Crystal  Symmetry  Case  Theory  Calculated lowest direct band-gap energy E_dir [eV]  expt.
ordered In0.5Al0.5P  P-4m2, No. 115  at 2 gigapascals  PBE0@PBE  3.148  In0.5Al0.5P (alloy, F-43m): smallest direct gap 2.69 eV (film, 5 K)
C10H10Br4  P21/c  -  HISS  4.354  -
Pb5Se6Sn  P-3m1, No. 164  -  N12-SX  0.685  -
HfS3  P21/m, No. 11  ε_[100] = -3%, uniaxial  SCAN0  2.957  HfS3 (monoclinic ZrSe3-type, P21/m): smallest direct gap 2.3 eV (nanostructure, UV-vis-NIR absorption)